tetragonal SnTiCa2O6 in #123 was studied in PBE (remark: doubtful), where its m_h* (harmonic average over directions) equals 1.157 m_0.

CdZnPbGeO6 in R3 (on the lattice of CdZnSnGeO6) was studied in PBE (remark: doubtful), where its m_h* (harmonic average over directions) equals 1.843 m_0.

rhombohedral GaIn2ScO6 in #146 was studied in LDA (remark: doubtful), where its m_h* (harmonic average over directions) equals 1.681 m_0.

orthorhombic VGaO4 in #65 was studied in LDA, where its m_h* (harmonic average over directions) equals 1.780 m_0.

An isolated sheet of CdTeMoO6 was studied in LDA (remark: doubtful), where its m_h* (harmonic average over directions) equals 2.502 m_0.

Within PBEsol, rhombohedral double perovskite TaBiBa2O6 (under biaxial strain of +1.6% in the (0001) plane) (remark: doubtful) is found to have a m_h* (harmonic average over directions) of 0.442 m_0 and a strain energy per atom of 5.719 meV per atom.

Within PBE, hexagonal MgTe in #186 (external pressure of 1.5 GPa) is found to have a m_h* (harmonic average over directions) of 0.463 m_0.

Within r²SCAN, Ti2La2O7 pyrochlore ((001) biaxial strain, ε_∥ = +3%, ε_⊥ = 0) is found to have a m_h* (harmonic average over directions) of 0.682 m_0, a strain energy per atom of 28.39 meV per atom and a mean biaxial stress (tension positive) of 11.40 GPa.

SrAl2SnO6 in R32 was studied in PBE (remark: doubtful), where its m_h* (harmonic average over directions) equals 2.210 m_0.

triclinic SiGeO4 in #1 was studied in SCAN (remark: doubtful), where its m_h* (harmonic average over directions) equals 5.545 m_0.

monoclinic GaAlIn4Se3S3 in #8 ((001) biaxial strain, ε_∥ = +2%, ε_⊥ = 0) was studied in LDA, where its m_h* (harmonic average over directions) equals 0.397 m_0.

Within r2SCAN+D3(BJ), Ga4AlSb5 in I-4 is found to have a m_h* (harmonic average over directions) of 0.096 m_0.

Within r²SCAN, trigonal GeSi7C8 in #156 (ε_[0001] = -2.25%, uniaxial) is found to have a m_h* (harmonic average over directions) of 0.703 m_0.

monoclinic InScY6N8 in #10 was studied in PBE, where its m_h* (harmonic average over directions) equals 0.442 m_0.

Within PBEsol, cubic Sn4Pt3PdTi4 in #215 (lattice fixed to that of Ti4PdPt3Ge4) is found to have a m_h* (harmonic average over directions) of 0.756 m_0.

In the lab, unstrained GeS (orthorhombic layered, Pnma) shows a hole mass of 2.44 m_e (along c, 77 K, ARPES). alpha-GeS ((100) biaxial strain, ε_∥ = +2.4%, ε_⊥ = 0) was studied in rev-vdW-DF2 (remark: doubtful), where its m_h* (harmonic average over directions) equals 0.527 m_0.

Within PBE, orthorhombic Sn2PbBaO6 in #38 is found to have a m_h* (harmonic average over directions) of 1.415 m_0.

tetragonal HfZrSn2O6 in #123 was studied in r²SCAN (remark: doubtful), where its m_h* (harmonic average over directions) equals 0.425 m_0.

Within GLLB-SC, trigonal AlInN2 in #156 is found to have a m_h* (harmonic average over directions) of 0.586 m_0.

Experimentally, ZnS (P63mc) has a hole mass of 1.4 m_e (along c, top). Within PBE, wurtzite ZnS is found to have a m_h* (harmonic average over directions) of 0.426 m_0.

Within revTPSS, InF3 in R-3c (remark: doubtful) is found to have a m_h* (harmonic average over directions) of 3.050 m_0.

hexagonal GaInSc2O6 in #187 was studied in PBEsol, where its m_h* (harmonic average over directions) equals 1.099 m_0.

Within RPBE+D3, tetragonal AlGaP2 in #115 (under biaxial strain of -0.8% in the (100) plane) is found to have a m_h* (harmonic average over directions) of 0.285 m_0, a strain energy per atom of 1.491 meV per atom and a mean biaxial stress (tension positive) of -1.424 GPa.

InAlS3 in R3c (+2% biaxial strain in the (0001) plane) was studied in GLLB-SC, where its m_h* (harmonic average over directions) equals 0.782 m_0.